{"formula": "MgPt2In", "sg": "Pmm2", "xc": "BLYP", "electronic density of states near the Fermi level (within about 0.2 eV) [states/eV per atom]": 0.297, "average electron speed at the Fermi level [10⁵ m/s]": 9.757}
{"formula": "ordered Mg0.5Zn0.5O", "sg": "Pmmn", "case": "+3% biaxial strain in the (100) plane, other dimensions held", "xc": "PET-MAD-S 1.6 (machine-learned potential)", "E_strain [meV per atom]": 20.39, "mean in-plane stress σ∥ (positive = tensile) [GPa]": 10.70}
{"formula": "Co3HoB2", "sg": "P6/mmm", "case": "+3% uniaxial strain along [11-20], other dimensions held", "xc": "PBEsol+DMFT", "long-time d-shell moment in the paramagnet (maximum over sites) [μB]": 0.160, "largest unscreened (instantaneous) d-shell local moment [μB]": 1.425, "quasiparticle mass enhancement": 1.336}
{"formula": "ordered Sn0.4Si0.4Ge0.2", "sg": "R3m", "case": "-2.4% uniaxial strain along [0001]", "xc": "PBEsol", "frequency of the lowest Γ-point optical mode (negative values denote imaginary frequencies) [cm-1]": 33.98}
{"formula": "ordered Rb0.5K2.5P", "sg": "P3m1", "case": "+0.75% biaxial strain in the (0001) plane", "xc": "PBEsol", "frequency of the lowest Γ-point optical mode (negative values denote imaginary frequencies) [cm-1]": 49.72}
{"formula": "HgNbI4", "sg": "C2/m", "xc": "rVV10", "remark": "without LO-TO splitting", "highest Γ-point phonon frequency [cm-1]": 191}
{"formula": "AlTlPAs", "sg": "Cm", "case": "on the lattice of InAlPAs", "xc": "LDA", "calculated Eg^dir [eV]": 0.363}
{"formula": "PbRh5", "sg": "R32", "xc": "AM05", "electronic density of states near the Fermi level (within about 0.2 eV) [states/eV per atom]": 1.651}
{"formula": "ferroelectric NbLiO3", "sg": "R3c", "case": "+2.4% shear strain between [0001] and [1-100]", "xc": "r2SCAN", "remark": "without LO-TO splitting", "highest Γ-point phonon frequency [cm-1]": 889, "expt.": "unstrained NbLiO3 (R-3): highest zone-centre phonon = 738 cm⁻¹ (powder, Raman scattering)"}
{"formula": "CuPd2Sc", "sg": "I4/mmm", "xc": "optB88-vdW", "electronic density of states near the Fermi level (within about 0.2 eV) [states/eV per atom]": 0.316, "average electron speed at the Fermi level [10⁵ m/s]": 6.657}
{"formula": "NiO2F2", "sg": "P-1", "case": "on the lattice of PdO2F2", "xc": "HSE06", "calculated bandgap [eV]": 2.17}
{"formula": "InZnLaCa", "sg": "F-43m", "xc": "sX-LDA", "calculated bandgap [eV]": 0.00}